Calculated properties

At the HSE06 hybrid DFT level, monoclinic Cu₂SiS₃ shows a theoretical direct gap Eg^dir of 2.53 eV. Experimentally, it has a band gap of 2.56 eV (powder).
At the r2SCAN meta-GGA level, CaCu₂O₃ in No. 59 shows a theoretical direct gap Eg^dir of 1.20 eV.
According to HSE06 hybrid DFT, SrGa₂Te₂Se₂ in No. 66 has a theoretical direct gap Eg^dir of 1.92 eV, a theoretical electronic band gap Eg with SOC included of 1.78 eV, a mass density of 4.94 g cm⁻³ and an energy relative to competing phases of 18 meV atom⁻¹.
At the HSE06 hybrid DFT level, Sr₅Ta₄O₁₅ in No. 164 shows a theoretical direct gap Eg^dir of 4.51 eV and a theoretical electronic band gap Eg with SOC included of 4.39 eV. When it is measured, the band gap is 4.75 eV (powder) and the band gap is 4.75 eV (hexagonal, powder).
According to r2SCAN meta-GGA, Li2GeS3 in P61 has a theoretical direct gap Eg^dir of 2.49 eV.
At the r2SCAN+rVV10 level, K2Hg3Ge2Se8 in Aea2 shows a theoretical direct gap Eg^dir of 1.58 eV.
At the PBE0 level, wolframite InNbO₄ shows a theoretical direct gap Eg^dir of 5.78 eV, a mass density of 6.26 g cm⁻³ and an energy relative to competing phases of -44 meV atom⁻¹.
According to HSE06 hybrid DFT, Ti₂GeO₆ in No. 136 has a theoretical direct gap Eg^dir of 2.98 eV.
At the HSE06 hybrid DFT level, CdZn4Te4S in I-4 shows a theoretical direct gap Eg^dir of 2.10 eV and a theoretical electronic band gap Eg with SOC included of 1.84 eV.
At the HSE06 hybrid DFT level, ordered Sr₀.₅Ca₀.₅Al₂O₄ in No. 4 shows a theoretical direct gap Eg^dir of 6.05 eV.
At the HSE06 hybrid DFT level, TbGa₃(BO₃)₄ in No. 155 (remark: 4f levels left out) shows a theoretical direct gap Eg^dir of 7.02 eV.
According to HSE06 hybrid DFT, Bi₄B₆O₁₅ in No. 15 has a theoretical direct gap Eg^dir of 4.68 eV and a theoretical electronic band gap Eg with SOC included of 4.03 eV.
According to HSE06 hybrid DFT, K₂ThTe₃ in No. 12 has a theoretical direct gap Eg^dir of 2.71 eV and a theoretical electronic band gap Eg with SOC included of 2.38 eV.
According to r2SCANh, ordered Mg₀.₅Hg₀.₅SiP₂ in No. 82 has a theoretical direct gap Eg^dir of 2.29 eV, a theoretical electronic band gap Eg with SOC included of 2.26 eV, a mass density of 4.03 g cm⁻³ and an energy relative to competing phases of -5 meV atom⁻¹.
According to HSE06 hybrid DFT, Li₂ZnSiO₄ in No. 31 has a theoretical direct gap Eg^dir of 5.87 eV, a mass density of 3.51 g cm⁻³ and an energy relative to competing phases of -38 meV atom⁻¹.
According to r2SCAN+U, K3Ni2O4 in Cmcm has a theoretical direct gap Eg^dir of 1.03 eV.